Computed values

crystal & space group & system & method & remark & result & measured \\
\hline
orthorhombic TiNiSi & Pnma, no. 62 & - & AM05 & - & mean atomic volume 12.8 Å3/atom & volume = 13.19 Å³/atom (diffraction) \\
Ge$_{3}$C & Cm, no. 8 & - & PET-OMAD-S (machine-learned potential) & - & mean atomic volume 16.8 Å3/atom & - \\
rhombohedral germanium(II) telluride & - & - & HSE06@PBE & doubtful: the step to a band edge, which was taken from another method's bands, may not hold here & computed energy band gap 0.65 eV & optical gap = 0.8 eV (crystalline, approximate absorption edge, probably Burstein-shifted above the true gap) \\
WMo$_{3}$S$_{6}$Se$_{2}$ & P$\bar{6}$m2, no. 187 & - & GFN1-xTB (tight binding) & doubtful: it relaxed to a cell whose proportions differ from the given one's by over 8%; without LO-TO splitting & highest Γ-point phonon frequency 406 cm⁻¹ & - \\
moly disulfide & - & two-dimensional crystal & PET-OMat-S (machine-learned potential) & - & mean 2D Young's modulus 115.9 N/m & - \\
GaAlBi$_{2}$ & R3m, no. 160 & - & PET-OMat-S (machine-learned potential) & - & Hill-averaged shear modulus G$_{H}$ 20.75 GPa; VRH-averaged elastic modulus E 52.29 GPa; elastic modulus C$_{11}$ 68.27 GPa; elastic modulus C$_{12}$ 22.58 GPa; elastic modulus C$_{13}$ 17.95 GPa; elastic modulus C$_{33}$ 73.15 GPa & - \\
Fe$_{6}$ZnSn & P2/m, no. 10 & - & DFT (PBE) & - & enthalpy of formation 0.20 eV atom⁻¹ & - \\
2H-niobium(IV) sulfide & - & - & rev-vdW-DF2 & - & mean density of states in a window of roughly ±0.2 eV centred on E$_{F}$ 0.924 states/eV per atom & - \\